Compound & Space group & Case & Method & Remark & Result & expt. \\
\hline
C3Mo2W & P-6m2 & vanadium at the tungsten position, on 1 of 4 sublattice sites & DFT (PBEsol) & - & density of states within about 0.4 eV of the Fermi energy 0.255 states/eV per atom & - \\
Ge4MoNb & Pmc21 & - & rSCAN & - & density of states within about 0.4 eV of the Fermi energy 0.352 states/eV per atom & - \\
LuLa & - & (11-20) film, about 11 Å thick & DFT (PBE) & - & electron work function 2.86 eV & - \\
hexagonal TeZn & P63mc & (11-20) surface, t_film = 8.5 Å & DFT (PBEsol) & - & computed band-gap energy 2.13 eV & TeZn (P63mc): optical gap = 3.13 eV (nanostructure, 1.5 nm, (11-20) face, UV-Vis absorption) \\
Cu3In2O6Sc & C2/m & (010) surface, t_film = 14.8 Å & DFT (LDA) & doubtful: it includes the strain energy of another functional's geometry & surface energy γ 1.11 J m-2 & - \\
GeN4Si2 & P21/m & neutral germanium monovacancy, 28-atom cell, chemical potentials of the pure elements & SevenNet-l3i5+D3(BJ) (machine-learned potential) & - & E_f 8.96 eV & - \\
Co3Fe3Mn2 & R-3m & - & DFT (LDA) & - & density of states within about 0.4 eV of the Fermi energy 1.111 states/eV per atom; spin polarization ratio near the Fermi energy 15.39 %; maximum atom-resolved spin moment 2.529 μB & - \\
CoFe & Cmmm & (010) surface, t_film = 4.0 Å & DFT (PBEsol) & - & surface energy γ 2.56 J m-2 & - \\